Li4AgCl5 in R-3m, +1% uniaxial strain along [11-20] / DFT (LDA) / me*: 0.63 mₑ
ScGe₂SbS₅, isolated sheet / LDA (VWN) (remark: doubtful: the result may have an error that comes from the set-up or the analysis) / me*: 1.36 mₑ
Ge₂SiN₄ in #11 / DFT-PBEsol / me*: 0.34 mₑ
rutile-type CaBr2 in P42/mnm / AM05 (remark: without LO-TO splitting) / highest phonon wavenumber at q = 0 (without LO–TO splitting): 202 1/cm
Ruddlesden–Popper Ca₃Mn₂O₇ in #36 / PBE+U / V/N: 11.6 Å3/atom; vs measured: volume = 11.10 Å³/atom (298 K, diffraction)
Nb in Im-3m / BLYP / N(E) within ~0.2 eV of EF: 1.655 states/eV per atom / avg. Fermi velocity vF: 5.191 10⁵ m/s
ordered Hg₀.₅Zn₀.₅Se₀.₅Te₀.₅ in #160, ε = -3% along [0001], all other strain components zero / PW91 / energy relative to the unstrained structure: 7.487 meV/atom / tension-positive uniaxial stress: -2.785 GPa
ZrTiSi2 in Cmmm / r2SCAN+rVV10 / N(E) within ~0.2 eV of EF: 0.517 states/eV per atom
MgMnO3 in R-3 / hybrid DFT (HSE06) (remark: not the ground state) / magnetization M: 0.60 μ_B/atom
ZrO2 in P42/nmc / DFT (r2SCAN) / Hill shear modulus: 71.07 GPa / Young's modulus (Voigt–Reuss–Hill average): 189.4 GPa / c11: 375.2 GPa / c12: 227.8 GPa / c13: 62.91 GPa; vs measured: Young's modulus = 200 GPa (tetragonal (Y-TZP), ceramic, yttria-stabilised); ZrO2 (phase not stated): shear modulus = 95 GPa (ceramic, 298 K, dense, CaO-stabilised)
Li₄OI₂, isolated sheet, +2.25% equibiaxial in-plane strain / DFT-PBEsol / mean distance to the closest neighbouring atom: 2.214 Å / thickness between the outermost atoms: 4.641 Å / shortest Li–neighbor distance in the first coordination shell: 1.836 Å / distance from Li to its farthest first-shell neighbor: 2.052 Å
FeCo₂Te₄ in #12, at 5 GPa / DFT-PBEsol / magnetization M: 0.18 μ_B/atom
La2TiVO6 in P4/mmm / MACE-MPA-0 (machine-learned potential) (remark: without LO-TO splitting) / highest phonon wavenumber at q = 0 (without LO–TO splitting): 672 1/cm
D022 TaGa₃, biaxially strained by +2% in the (001) plane / DFT (LDA) / N(E) within ~0.2 eV of EF: 0.214 states/eV per atom / energy relative to the unstrained structure: 12.23 meV/atom / mean in-plane stress (negative in compression): 6.281 GPa
Cu₅CoSn₂ in #25 / DFT-PBE / V/N: 14.2 Å3/atom
CsRbScTlCl₆ in #216 / PET-MAD-S 1.6 (machine-learned potential) / V/N: 33.5 Å3/atom
AuGa2 in Fm-3m / PBE+SOC / N(E) within ~0.2 eV of EF: 0.334 states/eV per atom / avg. Fermi velocity vF: 10.67 10⁵ m/s
SnGe2Si3N8 in Pm / DFT-PBE / shortest Ge–neighbor distance in the first coordination shell: 1.825 Å / distance from Ge to its farthest first-shell neighbor: 1.884 Å
ZnCd₂F₂Br₄ in #47 / DFT-PBEsol / maximum phonon frequency at Γ (simulation cell): 550.8 1/cm / E − E(I4/mmm ordering): -8.001 meV/atom
Nb₆Co₁₁B₅ in #12 / DFT-PBE / V/N: 11.6 Å3/atom
Rb3Ca2Cl7 in I4/mmm, +2% biaxial strain in the (110) plane / DFT (LDA) / hole effective mass mh* harmonically averaged over directions: 2.174 mₑ
Si (elemental silicon) in #206 / DFT (r2SCAN) / V/N: 18.3 Å3/atom; vs measured: volume = 18.26 Å³/atom (diffraction)
SrPdZnGe₂ in #119 / DFT-PBEsol / V/N: 19.4 Å3/atom
ZrS₂ (zirconium(IV) sulfide) in #164, in the unit cell of TiS₂ / optB88-vdW / N(E) within ~0.2 eV of EF: 0.078 states/eV per atom